In experiments on HfZn2 (Fd-3m), the volume is 16.34 Å³/atom (diffraction). Within rev-vdW-DF2, C15 HfZn2 [Fd-3m] is found to have a V/N of 15.9 A^3/atom.

Within rigid-ion Morse (force field), the magnesium zinc oxide Mg3ZnO4 [C2/m, #12] (+2.25% shear strain between [100] and [010]) is found to have an E(ε) − E(0) of 1.461 meV/atom and a shearing stress (τ) of 2.213 GPa.

Within revPBE, Mo4FeCoB4 [P4/m] (-2% biaxial strain in the (110) plane) is found to have a theoretical E_g of 0.00 eV.

CdZn7S6Te2 [P3m1] was studied in PBEsol, where its V/N equals 21.9 A^3/atom.

BiSi2NbO8 [I-4m2, #119] (+2.25% uniaxial strain along [001], other dimensions held) was studied in PBE, where its nearest-neighbor distance averaged over all atoms equals 1.758 Å, its minimum first-shell distance around O equals 1.650 Å and its largest O–ligand distance in the first coordination shell equals 1.673 Å.

In2NP [P3m1, #156] (at 1.5 GPa) was studied in LDA, where its V/N equals 19.3 A^3/atom.

Within PET-MAD-S 1.6 (machine-learned potential), Si3C2Ge [Cm, #8] (-0.75% biaxial strain in the (001) plane) is found to have a V/N of 13.1 A^3/atom.

Within MACE-MPA-0 (machine-learned potential), the hafnium zirconium oxide HfZr2O6 [Immm, #71] (at 5 GPa) is found to have a V/N of 11.0 A^3/atom.

Within rev-vdW-DF2, Ge2Al2Te5 [P-3m1, #164] (-1.2% biaxial strain in the (0001) plane) is found to have an E(ε) − E(0) of 2.424 meV/atom and an average in-plane stress (tensile positive) of -1.186 GPa.

Within r2SCAN, a 2D sheet of chromium tantalum selenide CrTaSe4 is found to have a work function of 5.22 eV.

Within LDA, Ga2AsSb [P-4m2, #115] (on the lattice of In2AsSb) is found to have a compression modulus of 20 GPa.

Within PBE+D3(BJ), Al4Te2SeS [P3m1, #156] (on the lattice of Ga4Te2SeS) is found to have a harmonic mean of the directional hole effective masses of 0.330 m_e.

Within PBE+D3(BJ), phosphorus pentachloride (PCl5) [P21/c, #14] (remark: doubtful) is found to have a harmonic mean of the directional hole effective masses of 3.708 m_e.

Within PET-MAD-S 1.6 (machine-learned potential), the scandium aluminum indium nitride Sc8AlInN10 [P2/m, #10] (+1.5% biaxial strain in the (001) plane) is found to have a V/N of 11.4 A^3/atom.

the sodium nickel titanium oxide NaNiTi2O6 [C222, #21] was studied in PBE+U, where its lattice parameter along the a axis equals 6.011 Å, its lattice constant b equals 9.863 Å and its c-axis length equals 6.044 Å.

In2SbBi [P4mm, #99] was studied in PBE+D3(BJ), where its lattice parameter along the a axis equals 4.881 Å, its c-axis length equals 4.783 Å, its mass density equals 8.165 g/cm3, its nearest-neighbor distance averaged over all atoms equals 3.075 Å, its minimum first-shell distance around Bi equals 3.116 Å and its largest Bi–ligand distance in the first coordination shell equals 3.116 Å.

In the lab, Cu2Se (phase not stated) shows a hole mass of 0.5 m_e (300 K, approximate). copper(I) selenide (Cu2Se) [Pn-3m, #224] was studied in GLLB-SC (remark: doubtful), where its harmonic mean of the directional hole effective masses equals 2.535 m_e.

the tantalum niobium vanadium nitride Ta3Nb2VN6 [P3, #143] (+1.2% biaxial strain in the (0001) plane) was studied in PBE, where its V/N equals 11.4 A^3/atom.

Experiment gives InN (F-43m) a highest zone-centre phonon of 457 cm⁻¹ (film, Raman scattering). Within GFN1-xTB (tight binding), rock-salt indium nitride (remark: without LO-TO splitting) is found to have a highest optical phonon frequency at Γ of 256 cm⁻¹.

Within LDA, D022 tantalum trialuminide (+2% uniaxial strain along [001], other dimensions held) is found to have a DOS within ~0.2 eV of E_F of 0.157 states/eV per atom, a ⟨v_F⟩ of 3.554 10⁵ m/s, an E(ε) − E(0) of 5.475 meV/atom and a σ_uniaxial (tensile > 0) of 5.670 GPa.

Within PBE, the gallium aluminum antimonide Ga2AlSb3 [I-4m2, #119] (+1.5% shear strain between [110] and [001]) is found to have a nearest-neighbor distance averaged over all atoms of 2.687 Å, a minimum first-shell distance around Sb of 2.684 Å and a largest Sb–ligand distance in the first coordination shell of 2.701 Å.

Within LDA, NiAs-type chromium antimonide is found to have a total magnetic moment per atom of 1.30 μB per atom.

Within PBEsol, Y4O4SeTe [C2/m, #12] (remark: doubtful: it includes the strain energy of another functional's geometry) is found to have a formation energy from the elements of -3.11 eV per atom.

InScN2 [P3m1] (-1% biaxial strain in the (0001) plane) was studied in PBEsol, where its out-of-plane strain ε_⊥ for the (0001) orientation equals 1.283 %.